Calculated properties

compound & space group & measured & theory & result \\
\hline
cerium nickel iridium arsenide (CeNi4IrAs3) & Cmc21 & - & PBE & ρ 9.45 g cm⁻³; energy above the lowest-energy combination of other phases 51 meV/atom; cohesive energy Ec 4.91 eV atom⁻¹; density of states at the Fermi level 1.11 per eV per atom \\
K2SnGeF6 & Pm & - & rev-vdW-DF2 & net magnetic moment μ 0.00 μ_B/atom \\
thorium cobalt arsenide (ThCo2As2) & I4/mmm & - & r2SCAN & highest magnetic moment on any atom 1.15 μ_B; magnetization 0.00 T; absolute spin polarisation at the Fermi level 0.0 %; energy change from FM to the most stable non-FM ordering -29.9 meV per magnetic atom \\
gadolinium rhodium tin boride (GdRh6SnB2) & P4/mmm & - & r2SCAN & shear modulus 76 GPa; Young's modulus E 203 GPa \\
calcium chromium chloride (CaCrCl4) & P-1 & - & r2SCAN+rVV10 & enthalpy of formation -2.09 eV atom⁻¹ \\
CeBC3 & Amm2 & - & PBE & highest magnetic moment on any atom 0.37 μ_B; magnetization 0.10 T; absolute spin polarisation at the Fermi level 52 %; energy change from FM to the most stable non-FM ordering 2 meV per magnetic atom \\
cerium yttrium cobalt boride (CeYCo6B4) & P6/mmm & - & r2SCAN & net magnetic moment μ 0.05 μ_B/atom \\
CuAu-ordered AISe & - & AgInSe2 (chalcopyrite, I-42d): band gap 1.22 eV (300 K, optical absorption) & HSE06 & computed minimum vertical gap between the valence and conduction bands 0.73 eV \\
potassium cobalt oxide (K2CoO2) & Cmcm & - & r2SCAN+rVV10 & volume per atom 18.4 A^3/atom \\
Y3AsTe2Cl2 & Cmmm & - & r2SCAN & computed band-gap energy 0.69 eV \\
GdO(OH) (gadolinium oxide hydroxide) & Pmn21 & - & r2SCAN+rVV10 & ρ 7.01 g cm⁻³; energy above the lowest-energy combination of other phases 31 meV/atom; cohesive energy Ec 5.88 eV atom⁻¹ \\
CoF3 (cobaltic fluoride) & C2/c & - & r2SCAN & energy difference ΔE = E(AFM) − E(FM) with both states in the same structure -170.8 meV per magnetic atom; Δ(E_↑↓ − E_↑↑) per 1% increase in cell volume -3.20 meV per magnetic atom; moment magnitude with parallel spin alignment relative to that with antiparallel alignment 1.03 \\
potassium ruthenium niobium oxide (K2RuNbO6) & Fmm2 & - & r2SCAN & enthalpy of formation -2.01 eV atom⁻¹ \\
MgH2 & Pnma & MgH2 (P42/mnm): volume 10.27 Å³/atom (diffraction) & PBE & volume per atom 8.3 A^3/atom \\
AgGaB4S8 & P-4 & - & r2SCAN & net magnetic moment μ 0.00 μ_B/atom \\
Nb2Pb15Se3 & P-6m2 & - & r2SCAN & volume per atom 28.5 A^3/atom \\
LuOF (lutetium oxide fluoride) & R-3m & - & G0W0@r2SCAN, before the exciton & computed fundamental gap from G0W0 without electron–hole interaction 7.69 eV \\
ordered Cs0.5Li0.5Cl & P4/nmm & - & r2SCAN & enthalpy of formation -2.17 eV atom⁻¹ \\
Ba2CoMnO6 & Cmc21 & - & r2SCAN+U & highest magnetic moment on any atom 2.57 μ_B; magnetization 0.00 T; energy change from FM to the most stable non-FM ordering -12 meV per magnetic atom \\
TiTeI & P21/m & - & r2SCAN+rVV10 & ρ 5.58 g cm⁻³; energy above the lowest-energy combination of other phases 1 meV/atom; cohesive energy Ec 3.86 eV atom⁻¹; density of states at the Fermi level 0.21 per eV per atom \\
calcium lanthanum telluride (Ca3La2Te6) & R-3m & - & r2SCAN+rVV10 & net magnetic moment μ 0.00 μ_B/atom \\
BeB3O5F & Pc & - & r2SCAN & volume per atom 8.7 A^3/atom \\
rubidium molybdenum chloride (Rb3Mo2Cl9) & P-3m1 & - & r2SCAN+U & computed band-gap energy 3.23 eV \\
Bi4Ti3O12 (BIT) & Fmm2 & Bi4Ti3O12 (phase not stated): band gap 3.1 eV & r2SCAN+rVV10 & computed band-gap energy 2.86 eV \\